{"compound": "rhombohedral CoNiSi₄", "space_group": "R3̄m, no. 166", "system": "uniaxial [11̄00] strain of +1%", "method": "DFT (PBEsol)", "volume [Å³/atom]": 13}
{"compound": "cubic PbSn", "space_group": "Pm3̄m, no. 221", "method": "PW91", "density of states within about 0.2 eV of the Fermi level [states/eV per atom]": 0.637, "mean Fermi velocity [10⁵ m/s]": 12.13}
{"compound": "wurtzite GaN", "space_group": "P63mc", "system": "+2% uniaxial strain along [1-100]", "method": "GW (G0W0@PBE)", "theoretical band gap [eV]": 2.4, "measured": "unstrained GaN (2H, P63mc): band gap = 3.39 eV (300 K)"}
{"compound": "tetragonal strontium titanate", "space_group": "I4/mcm, no. 140", "system": "+1.5% (001) biaxial strain", "method": "DFT (PBEsol)", "remark": "without LO-TO splitting", "highest zone-center phonon [cm-1]": 807, "measured": "unstrained SrTiO3 (cubic perovskite, Pm-3m): highest zone-centre phonon = 546 cm⁻¹ (earlier experimental reports)"}
{"compound": "AgCu", "space_group": "P3m1", "system": "-0.75% biaxial strain in the (11-20) plane", "method": "DFT-LDA", "volume [Å³/atom]": 14}
{"compound": "HfZrO4", "space_group": "P21", "system": "+3% biaxial strain in the (010) plane", "method": "DFT (PBEsol)", "energy relative to the unstrained cell [meV/atom]": 25.32, "mean in-plane stress, positive in tension [GPa]": 11.51}
{"compound": "monoclinic CrO₁₀Sr₅V₂", "space_group": "Cm, no. 8", "method": "PBE+U", "lattice constant a [Å]": 7.818, "lattice constant b [Å]": 7.754, "lattice constant c [Å]": 9.475, "β of the conventional cell [°]": 114.2}
{"compound": "orthorhombic CoMo₇", "space_group": "Cmmm, no. 65", "method": "DFT (PBEsol)", "volume [Å³/atom]": 15}
{"compound": "monoclinic ordered InP₀.₅As₀.₅", "space_group": "Cm, no. 8", "method": "PET-OMat-S (machine-learned potential)", "volume [Å³/atom]": 28}
{"compound": "monoclinic GeN₄SiSn", "space_group": "Pm, no. 6", "system": "-2% (001) biaxial strain", "method": "DFT (PBE)", "electron effective mass [m_e]": 0.28}
{"compound": "InGaPSb", "space_group": "R3m", "method": "DFT (PBEsol)", "volume [Å³/atom]": 27}
{"compound": "monoclinic O₂PbSn", "space_group": "Cm, no. 8", "method": "rVV10", "mean distance from the Pb site to its 2 nearest neighbours [Å]": 2.315}
{"compound": "NbRu", "space_group": "P4/mmm", "system": "at 5 GPa", "method": "DFT (PBEsol)", "lattice constant a [Å]": 3.009, "lattice constant c [Å]": 3.345, "density [g/cm³]": 10.63, "mean distance to the nearest neighbour [Å]": 2.707, "shortest distance from Ru to its first shell of neighbours [Å]": 2.707, "longest distance from Ru to its first shell of neighbours [Å]": 3.345, "measured": "NbRu (β' martensite, tetragonal, P4/mmm) at ambient pressure: a = 3.106 Å (intermediate-temperature phase)"}
{"compound": "hexagonal lanthanum nitride (LaN)", "space_group": "P6₃mc, no. 186", "system": "using the AcN cell parameters", "method": "r2SCAN meta-GGA", "mean distance to the nearest neighbour [Å]": 2.507, "mean distance from the La site to its 4 nearest neighbours [Å]": 2.542}
{"compound": "trigonal MnNi₂", "space_group": "P3̄m1, no. 164", "method": "DFT (PBE)", "lowest optical phonon at the zone centre (negative if imaginary) [cm⁻¹]": 127.6}
{"compound": "orthorhombic hydrogen (H)", "space_group": "Cmce, no. 64", "method": "r2SCAN meta-GGA", "remark": "doubtful: it includes the strain energy of another functional's geometry", "energy relative to the I4/mmm structure [meV/atom]": -1.30}
{"compound": "trigonal BiGa₂InO₆", "space_group": "P3̄m1, no. 164", "method": "RPBE", "remark": "doubtful: it includes the strain energy of another functional's geometry", "formation energy [eV/atom]": -1.3}
{"compound": "Heusler GeNi₂Zn", "method": "DFT (PBEsol)", "bulk modulus [GPa]": 175}
{"compound": "cubic strontium hafnate", "method": "DFT (PBE)", "shear modulus (Hill average) [GPa]": 99.89, "Young's modulus (Hill average) [GPa]": 248.9, "elastic constant C11 [GPa]": 341.1, "elastic constant C12 [GPa]": 74.45, "elastic constant C44 [GPa]": 82.23, "measured": "SrHfO3 (orthorhombic perovskite, Pnma): shear modulus = 87.9 GPa (ceramic, 298 K, 91% dense, ultrasonic pulse-echo), Young's modulus = 220 GPa (ceramic, 298 K, 91% dense, ultrasonic pulse-echo)"}
{"compound": "tetragonal MnNi₆Pd", "space_group": "P4/mmm, no. 123", "method": "DFT (PBE)", "magnetic moment [μB/atom]": 0.8}
{"compound": "tetragonal ordered Cd₀.₅Zn₀.₅S", "space_group": "P4̄m2, no. 115", "system": "using the CdZnSe₂ cell parameters", "method": "DFT-LDA", "elastic constant C33 [GPa]": 64.94, "elastic constant C44 [GPa]": 34.83, "Poisson's ratio (Hill average)": 0.218, "longitudinal speed of sound in a polycrystal [km/s]": 4.218, "transverse speed of sound in a polycrystal [km/s]": 2.534, "elastic Debye temperature [K]": 288.9}
{"compound": "monoclinic gallium oxide", "system": "uniaxial [010] strain of +3%", "method": "DFT (PBEsol)", "energy relative to the unstrained cell [meV/atom]": 7.113, "uniaxial stress, positive in tension [GPa]": 7.257}
{"compound": "Li2PdIn", "space_group": "F-43m", "system": "at 5 GPa", "method": "r2SCAN meta-GGA", "lattice constant a [Å]": 6.216, "density [g/cm³]": 6.501, "mean distance to the nearest neighbour [Å]": 2.692, "mean distance from the Pd site to its 8 nearest neighbours [Å]": 2.692}
{"compound": "tetragonal CaCl₂H₂Rb₂", "space_group": "P4/mmm, no. 123", "method": "DFT-LDA", "formation energy [eV/atom]": -1.5}
{"compound": "trigonal Al₃As₂Sb", "space_group": "P3m1, no. 156", "system": "-1.5% (112̄0) biaxial strain", "method": "PBE+D3", "volume [Å³/atom]": 25}
{"compound": "trigonal Mo₂Se₇TeW₂", "space_group": "P3m1, no. 156", "method": "GFN1-xTB (tight binding)", "remark": "without LO-TO splitting", "highest zone-center phonon [cm-1]": 309}
{"compound": "orthorhombic ordered Zr₀.₂₅Ti₀.₇₅O₂", "space_group": "Cmmm, no. 65", "method": "DFT (PBE)", "formation energy [eV/atom]": -3.1}
{"compound": "orthorhombic LaOS", "space_group": "Cmce, no. 64", "system": "-2.25% (001) biaxial strain", "method": "DFT (PBEsol)", "volume [Å³/atom]": 18, "measured": "unstrained LaOS (Cmce): volume = 19.43 Å³/atom (diffraction)"}
{"compound": "orthorhombic AgNiV", "space_group": "Imm2, no. 44", "method": "PET-OMat-S (machine-learned potential)", "volume [Å³/atom]": 14}
{"compound": "trigonal Mo₃Se₄Te₂", "space_group": "P3̄m1, no. 164", "method": "rev-vdW-DF2", "density [g/cm³]": 7.192, "mean distance to the nearest neighbour [Å]": 2.618, "lattice constant a [Å]": 3.378, "lattice constant c [Å]": 20.07, "mean distance from the Mo site to its 6 nearest neighbours [Å]": 2.618}
{"compound": "orthorhombic silica (SiO₂)", "space_group": "Pna2₁, no. 33", "method": "DFT (PBE)", "shear modulus (Hill average) [GPa]": 32.43, "Young's modulus (Hill average) [GPa]": 61.63, "Poisson's ratio (Hill average)": -0.050, "longitudinal speed of sound in a polycrystal [km/s]": 5.382, "transverse speed of sound in a polycrystal [km/s]": 3.895, "measured": "SiO2 (amorphous): transverse speed of sound = 3764 m/s (293 K, fused silica); SiO2 (amorphous, fused quartz): longitudinal speed of sound = 5.96 km/s; SiO2 (amorphous, fused silica): Young's modulus = 72 GPa (fibre); SiO2 (amorphous, vitreous): shear modulus = 31.5 GPa, Poisson's ratio = 0.17 (298 K)"}
{"compound": "rhombohedral GeSi₁₃", "space_group": "R3, no. 146", "method": "DFT (PBEsol)", "hole mass (harmonic mean over directions) [m_e]": 0.211, "shear modulus (Hill average) [GPa]": 60.87, "Young's modulus (Hill average) [GPa]": 149.6, "elastic constant C11 [GPa]": 180.5, "elastic constant C12 [GPa]": 52.34}